| Compound | Space group | Case | Theory | Remark | Result | expt. |
|---|---|---|---|---|---|---|
| SnSe, doped with 10^19.92 cm⁻³ Na, grown at 700 °C with anion share 1 | - | - | VASP (PBEsol with hybrid band edges) | - | base-10 logarithm of the hole concentration per cm³ 19.99; log10 of the compensating charge concentration in cm⁻³ 16.33; thermodynamic supersaturation -0.229 eV | - |
| SrSeF | Cmce | - | vdW-DF3-opt2 | - | D_calc 4.76 g cm⁻³; energy relative to the most stable decomposition products 34 meV atom⁻¹ | - |
| PbTi2O6 | P-31m | - | r²SCAN+rVV10 | - | calculated VBM–CBM gap 1.52 eV | - |
| Be-doped (10^18.5 cm⁻³) GaAs alloyed with 32% AlAs and grown at 600 °C with an anion share of 0.5 | - | - | Our DFT code (r²SCAN) | - | base-10 logarithm of the hole concentration per cm³ 18.41; log₁₀ solid solubility (cm⁻³) 19.93; thermodynamic supersaturation -0.520 eV | - |
| Li2BeS2 | P-4m2 | P on S's site | the study of a defect (r²SCAN+rVV10, against HSE06's band edges) | - | E_form (mid-gap Fermi level, growth conditions favoring the defect) 0.92 eV | - |
| Be9Te6Se2Br2 | P-4m2 | - | r²SCAN+rVV10 | - | magnetization M 0.00 μB/atom | - |
| CdZn25OS25 | R3 | - | GGA-PBEsol | - | magnetization M 0.00 μB/atom | - |
| Ba4Pd11Cd2 | C2/m | - | r²SCAN | - | volume 22.2 Å³/atom | - |
| RbLiO | Cmce | - | HSE | - | calculated VBM–CBM gap 3.95 eV | - |
| WSI | F-43m | - | HSE06+D3 | - | calculated minimum direct energy gap 2.23 eV; D_calc 8.71 g cm⁻³; energy relative to the most stable decomposition products 24 meV atom⁻¹ | - |
| DyNiIn | P-62m | - | r²SCAN | - | volume 19.8 Å³/atom | - |
| Ag overlayer formed on Pd(100) at T = 380 K and F = 100 ML s⁻¹ | - | - | PBE barriers and bonds in kinetic Monte Carlo | - | log₁₀ of the island density N in cm⁻² 12.86; seed-layer fraction not covered at 1 monolayers 11.9 % | - |
| ThRhP | P-3m1 | - | r²SCAN | - | volume 19.7 Å³/atom | - |
| KZrS2(10-17) | R-3m | - | GGA-PBE | - | surface energy 0.34 J/m2 | - |
| Ga-doped Si (5×10¹⁶ cm⁻³) under a strain of +0.27% | - | - | effective-mass theory with HSE06 parameters and dopant level | the next with an even envelope | level spacing ΔE (ground to next level) 19.4 meV | - |
| wurtzite ZnTe | P63mc | - | HSE06+D3 | - | E_form -0.52 eV/atom | ZnTe (F-43m): formation enthalpy = -28.1 kcal/mol (298 K) |
| diamond (C) containing 10^20.05 B atoms/cm³, synthesized in 10^−1 bar of hydrogen at 1700 °C and subsequently heat-treated at 600 °C | - | - | HSE (25% exact exchange, 33% in cubic BN) defect energies in mass action | hydrogen from H2 or its compound with the anion, whichever gives it the lower chemical potential | base-10 logarithm of the hole concentration per cm³ 18.89; thermodynamic supersaturation 0.175 eV | - |
| NdNiAl | Pnma | - | r²SCAN | - | D_calc 6.62 g cm⁻³; energy relative to the most stable decomposition products 0 meV atom⁻¹; density of states at the Fermi level 0.41 per eV per atom | - |
| SrLaAl4 | Pmma | - | r²SCAN | - | site magnetic moment (max.) 0.21 μB; J_s 0.07 T; spin polarization ratio at the Fermi energy (absolute value) 5 % | - |
| PbCl2 | Fm-3m | - | r²SCAN | - | energy gain upon hole self-trapping 0.69 eV; self-trapped hole level depth 2.51 eV | - |
| MoSe2: monolayer MoSe2 with 3 O and 1 H added, and 1 Se removed, structure 40e873 | - | - | Our DFT code (PBEsol) | - | total energy change from the initial state -4.20 eV | - |
| NpOsB4 | Cmmm | - | r²SCAN | - | volume 10.3 Å³/atom | - |
| Na3Mg2Al2F13 | Cm | - | r²SCAN | - | D_calc 2.78 g cm⁻³; energy relative to the most stable decomposition products 58 meV atom⁻¹; cohesion energy 4.84 eV/atom | - |
| BaNiTeO6 | P312 | - | HSE | - | calculated minimum direct energy gap 3.19 eV | - |
| Ti4Co2Ga16H | I4mm | NM calculation | r²SCAN | - | E_form -0.27 eV/atom | - |
| La2O2BrCl | P4mm | - | r²SCAN | - | magnetization M 0.00 μB/atom | - |
| WS2, doped with 10^20.56 cm⁻³ Nb, grown at 650 °C with anion share 0.8 | - | - | VASP (PBEsol with hybrid band edges) | an upper limit | log10 of the compensating charge concentration in cm⁻³ 12 | - |
| AlSb:Si ([Si] = 10^18.5 cm⁻³, growth temperature 900 °C, anion share 0.2) | - | - | VASP (PBEsol) | - | base-10 logarithm of the hole concentration per cm³ 18.50; log₁₀ solid solubility (cm⁻³) 19.84; thermodynamic supersaturation -0.443 eV | - |
| Li3Sc(BO3)2 | P21/c | - | r²SCAN | - | D_calc 2.65 g cm⁻³; energy relative to the most stable decomposition products -5 meV atom⁻¹; cohesion energy 5.98 eV/atom | - |
| NbSe2Br2 | P-1 | - | r²SCAN+rVV10 | - | volume 26.1 Å³/atom | volume = 26.08 Å³/atom (293 K, diffraction) |
| K2ZnO2 | Ibam | - | r²SCAN | - | magnetization M 0.00 μB/atom | - |
| KTbF4 | I41/amd | - | r²SCAN | - | D_calc 5.04 g cm⁻³; energy relative to the most stable decomposition products 48 meV atom⁻¹ | - |